Simulation summary

orthorhombic SrIrO$_3$ | LDA | average DOS within approximately ±0.4 eV of the Fermi level 0.631 states/eV per atom
Sc2ZnAl2 (P4/mbm), (100) surface, 13.1 Å film | r2SCAN | work function Φ 3.5 eV
Ba2 O6 Sb1 Tb1 (Fm-3m, No. 225) | r2SCANh (remark: doubtful) | calculated width of the largest electronic gap close to E$_F$ 3.523 eV
Hf1 Si8 Ti1 Zr2 (Amm2, No. 38) | rev-vdW-DF2 | average DOS within approximately ±0.4 eV of the Fermi level 0.281 states/eV per atom
Y4CSn2 (I4/mmm), (100) surface, 9.5 Å film | r2SCAN | calculated bandgap energy 0.0 eV
Mg3 S1 Se2 (Cc, No. 9), (010) face, d$_{slab}$ = 6.2 Å | MACE-MPA-0 (machine-learned potential) | surface formation energy 0.5 J/m2
Ta2 W3 (R-3m, No. 166), (10-11) face, d$_{slab}$ = 15.0 Å | vdW-DF-cx | work function Φ 3.2 eV
Hf1 In2 O5 (Cmcm, No. 63), (001) face, d$_{slab}$ = 10.7 Å | HSE06 | calculated E$_g$ (direct) 3.567 eV
MgLa2CoO6 (R-3), Ir substituting for Co, 1 in 4 | r2SCAN+rVV10 | energy of substitution 0.9 eV
Fe1 Sb1 Te1 (Pnma, No. 62) | HISS (remark: not the ground state; doubtful: it relaxed to a cell whose proportions differ from the given one's by over 8%) | highest spin magnetic moment among all atomic sites 2.901 Bohr magnetons
Ba2CdZnO2S2 (P3m1), (11-20) surface, 10.2 Å film | PBEsol | surface formation energy 0.5 J/m2
Sc2IrCoGa4 (Amm2), (010) surface, 10.2 Å film | HSE06 | work function Φ 4.4 eV
Ti6Ga2C (P-62m), Ta substituting for Ti (14-fold site), 1 in 18 | BEEF-vdW (remark: doubtful: it includes the strain energy of another functional's geometry) | energy of substitution 0.3 eV
Cu1 O6 Sc3 (P-1, No. 2) | r2SCAN (remark: doubtful) | harmonic mean of the directional hole effective masses 1.270 m0
cubic BaZrO3 (Pm-3m), Nb substituting for Zr, 1 in 8 | PBEsol | energy of substitution 2.4 eV
Mg3VRh4 (R-3m), Au substituting for Rh (next to 7 Mg, 6 Rh and 1 V), 1 in 16 | rev-vdW-DF2 | average DOS within approximately ±0.4 eV of the Fermi level 0.501 states/eV per atom
β-iron disilicide, Si-site Cd (site 2 of 2), dopant: Cd, 3.12% | r2SCAN | total spin moment per cell 2 Bohr magnetons | highest spin magnetic moment among all atomic sites 1.438 Bohr magnetons
Al1 Cu2 Ga1 Te4 (I-42m, No. 121), Cu-site Cd, 1 out of 8 | HSE06 | calculated width of the largest electronic gap close to E$_F$ 0.903 eV | calculated energy separation between the highest filled and lowest empty states 0.000 eV; vs measured: Al1 Cu2 Ga1 Te4 (alloy, I-42d): band gap = 1.45 eV (nanostructure)
Mo1 S10 W4 (R3m, No. 160) | r2SCAN+D3(BJ) | cell parameter a 3.170 Å | unit-cell edge length c 92.78 Å
Hg1 Sb2 (I4$_1$/amd, No. 141), (110) face, d$_{slab}$ = 8.2 Å | HSE06 | E$_{vac}$ − E$_{VBM}$ 4.5 eV
RuCu (P-6m2), (11-20) surface, 3.9 Å film | MACE-MPA-0 (machine-learned potential) | surface formation energy 2.0 J/m2
As2 Cs1 Na1 Pt1 (Cmcm, No. 63), (100) face, d$_{slab}$ = 6.8 Å | HISS | calculated E$_g$ (direct) 1.467 eV
Fe1 Nb1 (Pm-3m, No. 221) | r2SCAN | cell parameter a 3.081 Å | volumetric mass density 8.444 g/cm^3 | mean nearest-neighbour (NN) spacing 2.668 Å | Fe–neighbour distance averaged over the 8 closest atoms 2.668 Å
Al1 B1 In1 P3 (Pmn2$_1$, No. 31), (110) face, d$_{slab}$ = 10.5 Å | HSE06 | surface formation energy 1.0 J/m2
Al4 Ni1 Rh2 (R-3m, No. 166), (10-11) face, d$_{slab}$ = 14.1 Å | HSE06 | work function Φ 4.1 eV
Bi1 Sb1 Te3 (Pmn2$_1$, No. 31) | rVV10 | CBM effective mass 0.10 m0
Ni1 Pd3 (P4/mmm, No. 123), neutral Pd-on-Ni antisite, 32-atom simulation cell | HSE06 (remark: doubtful: the run may have ended in a false, metastable or unconverged electronic or spin state) | total spin moment per cell 14.86 Bohr magnetons | highest spin magnetic moment among all atomic sites 1.378 Bohr magnetons
Al5 Co2 Cu2 Ir1 (C2/m, No. 12), (010) face, d$_{slab}$ = 6.0 Å | HSE06 | calculated bandgap energy 0.0 eV
Hf2RuZn (P4/mmm), (110) surface, 13.6 Å film | r2SCAN | work function Φ 4.3 eV
Au2 Mg4 Sn1 (R-3m, No. 166) | AM05 | average DOS within approximately ±0.4 eV of the Fermi level 0.333 states/eV per atom
At3 Cs1 K2 (P-3m1, No. 164), (10-10) face, d$_{slab}$ = 13.5 Å | HSE06 | surface formation energy 0.2 J/m2
HfTaNb (I4mm), (100) surface, 8.4 Å film | r2SCAN+SOC | work function Φ 3.4 eV